[AFQMC on the volume (with the RPA's size correction)] Sr2Sb2O7 weberite: bulk modulus K calculated with AFQMC = 153.1 GPa, V_AFQMC = 13.54 Å³ per atom, auxiliary-field quantum Monte Carlo correction to the volume = -0.7 %
[AFQMC on the volume (with the RPA's size correction)] chalcopyrite MgGeAs2: bulk modulus K calculated with AFQMC = 63.3 GPa, V_AFQMC = 24.52 Å³ per atom, auxiliary-field quantum Monte Carlo correction to the volume = -0.6 %
[AFQMC on the volume (with the RPA's size correction)] delafossite AgScO2: bulk modulus K calculated with AFQMC = 137.4 GPa, V_AFQMC = 13.80 Å³ per atom, auxiliary-field quantum Monte Carlo correction to the volume = 1.2 %
[AFQMC on the volume (with the RPA's size correction)] MgGeP2 in I-42d: bulk modulus K calculated with AFQMC = 74.2 GPa, V_AFQMC = 21.84 Å³ per atom, auxiliary-field quantum Monte Carlo correction to the volume = -1.0 %
[AFQMC on the volume (with the RPA's size correction)] CuAlGeS4 in I-4: bulk modulus K calculated with AFQMC = 53 GPa, V_AFQMC = 20.18 Å³ per atom, auxiliary-field quantum Monte Carlo correction to the volume = -1.1 %
[AFQMC on the volume (with the RPA's size correction and r2SCAN's curve)] NaCaIrH6 in No. 216: bulk modulus K calculated with AFQMC = 41 GPa, V_AFQMC = 10.18 Å³ per atom
[AFQMC on the volume (with the RPA's size correction)] wurtzite ZnSe: bulk modulus K calculated with AFQMC = 65.2 GPa, V_AFQMC = 22.79 Å³ per atom, auxiliary-field quantum Monte Carlo correction to the volume = 0.1 % [experiment: volume 22.39 Å³/atom (diffraction); ZnSe (F-43m): bulk modulus 64.57 GPa]
[AFQMC on the volume (with the RPA's size correction and r2SCAN's curve)] zinkosite (ZnSO4): bulk modulus K calculated with AFQMC = 77.4 GPa, V_AFQMC = 11.42 Å³ per atom [experiment: volume 11.55 Å³/atom (diffraction)]
[AFQMC on the volume (with the RPA's size correction)] Sr2CuGaO3S in No. 129: bulk modulus K calculated with AFQMC = 102.5 GPa, V_AFQMC = 14.62 Å³ per atom, auxiliary-field quantum Monte Carlo correction to the volume = -0.2 %
[AFQMC on the volume (with the RPA's size correction)] Zn2GeSiP4 in I-4: bulk modulus K calculated with AFQMC = 91.7 GPa, V_AFQMC = 19.43 Å³ per atom, auxiliary-field quantum Monte Carlo correction to the volume = 0.2 %
[AFQMC on the volume (with the RPA's size correction)] CsMgBr3 in No. 194: bulk modulus K calculated with AFQMC = 17.9 GPa, V_AFQMC = 31.41 Å³ per atom, auxiliary-field quantum Monte Carlo correction to the volume = -1.3 %
[AFQMC on the volume (with the RPA's size correction)] c-Na3PSe4: bulk modulus K calculated with AFQMC = 25.7 GPa, V_AFQMC = 24.06 Å³ per atom, auxiliary-field quantum Monte Carlo correction to the volume = 1.3 %
[AFQMC on the volume (with the RPA's size correction)] Ba2HgTeO6 in No. 148: bulk modulus K calculated with AFQMC = 123 GPa, V_AFQMC = 14.98 Å³ per atom, auxiliary-field quantum Monte Carlo correction to the volume = -1.4 %
[AFQMC on the volume (with the RPA's size correction)] SrTiN2 in No. 129: bulk modulus K calculated with AFQMC = 126.1 GPa, V_AFQMC = 14.47 Å³ per atom, auxiliary-field quantum Monte Carlo correction to the volume = -0.1 %